DFT results

Formula; Space group; System; Functional; Mean atomic volume [Å3/atom]; measured
Zr3N2O3; Cmc21; -1% biaxial strain in the (100) plane; DFT (PBEsol); 14.0; -
AgMo2KC2; P-6m2, No. 187; -0.75% uniaxial deformation along [0001]; RPBE; 16.2; -
Sn2In2Au; C2/c, No. 15; +2.4% uniaxial deformation along [001]; DFT (r2SCAN); 25.2; -
ordered Ba0.5Ca0.5TiO3; P4/mmm, No. 123; P4/mmm ordering, 67% unlike pairs; DFT (r2SCAN); 12.1; -
ordered Mg0.5Zn0.5O; Pmmn, No. 59; -; PET-OMat-S (machine-learned potential); 9.9; -
rock-salt sodium fluoride; Fm-3m, No. 225; -2% uniaxial deformation along [110]; MACE-MPA-0 (machine-learned potential); 13.2; unstrained NaF (Fm-3m): volume = 12.44 Å³/atom (303 K, diffraction)
tetragonal Ba122; -; (001)-plane biaxial strain: +2%; MS2; 19.2; unstrained BaFe2As2 (I4/mmm): volume = 20.43 Å³/atom (293 K, diffraction)
Co3NiIn2; Amm2; -; DFT (PBEsol); 13.4; -
Hf2SeSH4; P4/mmm, No. 123; -; DFT (PBE); 19.4; -
ordered Sn0.25Ge0.75Se0.5S0.5; Pm, No. 6; (001)-plane biaxial strain: +1.5%; rev-vdW-DF2; 23.7; -
ZrMoN2; P-6m2; -; PET-MAD-S 1.6 (machine-learned potential); 10.8; -
AlIn5P6; P-4m2, No. 115; -1.2% uniaxial deformation along [001]; DFT (PBE); 25.3; -